paraelectric NbLiO3, (01-15) surface plane; DFT-r2SCAN (remark: perhaps lowered by a distortion); surface energy: 0.91 J/m2
Sc4C3 (space group I-43d, no. 220); DFT-HSE06; theoretical band gap: 1.03 eV
Zn2SiS2 (space group Pmn2_1, no. 31), (120) surface plane; DFT-r2SCAN (remark: perhaps lowered by a distortion); surface energy: 0.94 J/m2
BeCdSi2P4 (space group I-4); DFT-r2SCAN; lattice thermal conductivity along c at 300 K by the Boltzmann equation in r2SCAN: 19.71 W/(m K)
Cr9C7N2 (space group Immm, no. 71); DFT-r2SCAN; net moment: 1.01 μB/atom
ordered Nb3Sn0.25Ge0.75 (space group Fm-3, no. 202); DFT (LDA); density: 9.04 g/cm³; energy above competing phases: 31 meV/atom; states at Fermi level: 1.43 per eV per atom
Ti4O7 (space group P1, no. 1); r²SCAN+U; volume: 10.8 Å³/atom; vs experimental value: Ti4O7 (P-1): volume = 10.57 Å³/atom (diffraction)
Tl2CdTe2 (space group Ibam); r²SCANh (remark: without LO-TO splitting); top optical phonon: 151 cm-1